Ca₂Zn₄AlSn₃ [C222] was studied in HSE06, where its formation energy per atom equals -0.27 eV/atom.
In2GeTe [I-42d] was studied in PET-OMat-S (machine-learned potential), where its bulk modulus B equals 34 GPa.
C₁₀H₂I₂O₂S₂ [P2₁/c] (under 4.5 GPa) was studied in r2SCAN+D3(BJ), where its lattice constant a equals 3.685 Å, its b-axis length equals 6.545 Å, its unit-cell parameter c equals 20.02 Å, its calculated density equals 3.280 g/cm3, its average nearest-neighbor distance ⟨dNN⟩ equals 1.390 Å and its minimum first-shell coordination distance d_min of O equals 1.228 Å. In experiments on C10H2I2O2S2 (P21/c), a = 4.168, b = 6.676 Å (single crystal, 93.1 K, single-crystal X-ray diffraction, on the paper's own axes).
Ba₂AgSbO₆ [I4/m] (+1.2% axial strain in the [001] direction) was studied in r2SCAN, where its calculated minimum direct band gap equals 1.150 eV.
Al₅InSb₂As₄ [P3m1] was studied in PET-OMat-S+D3(BJ) (machine-learned potential), where its formation energy per atom equals -0.23 eV/atom.
Within mBEEF, LaCdPO [R3̄m] is found to have a calculated Eg of 1.88 eV.
VNi2Si [P21/m] was studied in SevenNet-l3i5 (machine-learned potential), where its lowest optical-branch frequency at the BZ center (negative for an imaginary mode) equals 69.92 cm^-1.
Cu₃As (copper(I) arsenide) [Pm3̄m] was studied in GW (G0W0 from r2SCAN), where its calculated Eg equals 1.10 eV.
Zn₆TeS₅ [P31m] was studied in MN15-L, where its calculated minimum direct band gap equals 2.628 eV.
C₁₀H₈Cl₂AgI₂N₂ [P1̄] (-3.6% (001) biaxial strain) was studied in r2SCAN+D3(BJ), where its lattice constant a equals 3.888 Å, its b-axis length equals 8.121 Å, its unit-cell parameter c equals 10.45 Å, its calculated density equals 3.006 g/cm3, its average nearest-neighbor distance ⟨dNN⟩ equals 1.365 Å and its minimum first-shell coordination distance d_min of Cl equals 2.489 Å.
Within PET-OMat-S (machine-learned potential), Fe2Pt2PdNi2 [C2/m] is found to have a bulk modulus B of 85 GPa.
Within PBEsol, Pt5NiGe3 [Amm2] (at 9 GPa) is found to have a mean atomic volume of 14.1 Å³ per atom.